Calculated properties

Ta4AlC3 (space group #194) by r2SCAN, at 300 K with vibrations => mean atomic volume 12.9 Å³ per atom [experiment: volume = 12.64 Å³/atom (293 K, diffraction)]
Ca2CuO3 (space group #71) by DFT-LDA => mean atomic volume 11.7 Å³ per atom [experiment: volume = 12.56 Å³/atom (diffraction)]
ε-Cu3Sn (space group #63) by r2SCAN+rVV10 => mean atomic volume 13.8 Å³ per atom [experiment: volume = 14.27 Å³/atom (293 K, diffraction)]
skutterudite RhSb3 by DFT (PBEsol) => mean atomic volume 24.7 Å³ per atom [experiment: volume = 24.59 Å³/atom (diffraction)]
B2 ScAg (space group Pm-3m) by BLYP => mean atomic volume 21.1 Å³ per atom [experiment: volume = 19.86 Å³/atom (diffraction)]
CeIn3 (space group #221) by HSEsol => mean atomic volume 25.4 Å³ per atom [experiment: volume = 25.80 Å³/atom (diffraction)]
Ta2NiS5 (space group #63) by vdW-DF3-opt2 => mean atomic volume 19.3 Å³ per atom
Tl3TaS4 (space group #217) by RPBE => mean atomic volume 33.0 Å³ per atom [experiment: volume = 28.20 Å³/atom (diffraction)]